DFT results

## MnCo₃Pd in Imm2
HSE06 results
remark: doubtful: the cell isn't fully relaxed
ΔEf: -0.26 eV per atom

## CsHgAlCl6 in P312
HSE06 results
volume per atom: 32.6 Å3/atom

## AuAgO₂ in R-3m
r2SCAN results
electronic DOS in a window of about ±0.2 eV centered on the Fermi energy: 0.425 states/eV per atom
mean magnitude of the group velocity on the Fermi surface: 3.353 10⁵ m/s

## YPd₂Sn₂ in I4/mmm
PBEsol results
ΔEf: -0.69 eV per atom

## Ti₅C₄ in I4/m
PBEsol+DMFT results
largest persistent d-electron local moment in the paramagnet: 0.070 μ_B
highest instantaneous on-site magnetic moment of the d electrons: 1.529 μ_B
quasiparticle mass enhancement 1/Z: 1.118

## Ba₂UZnO₆ in Fm-3m
r2SCAN results
remark: without LO-TO splitting
highest Γ-point phonon frequency: 743 cm⁻¹
expt.: highest zone-centre phonon 762 cm⁻¹ (powder, Raman)

## Nb₂CoIr in Pmn2₁
r2SCAN results
cell length a: 4.321 Å
length of lattice vector b: 5.325 Å
lattice parameter c: 5.323 Å
ρ: 11.85 g/cm^3
⟨dNN⟩: 2.575 Å
d_min(Ir–first shell): 2.570 Å

## Zn₄Bi₂O in I4/mmm
vdW-DF results
electronic DOS in a window of about ±0.2 eV centered on the Fermi energy: 0.289 states/eV per atom

## Ba2SnAl in R3m
WC results
remark: doubtful
electronic DOS in a window of about ±0.2 eV centered on the Fermi energy: 0.786 states/eV per atom
mean magnitude of the group velocity on the Fermi surface: 3.232 10⁵ m/s

## Rb3SiTe3 in C2/m
HSE06 results
computed band gap: 2.59 eV

## HfRh₅ in Cmmm
HSE06 results
remark: doubtful: it includes the strain energy of another functional's geometry
ΔEf: -0.58 eV per atom

## C₅H₈Te₃ in C2/c, at 4 GPa
r2SCAN+D3(BJ) results
computed band gap: 0.61 eV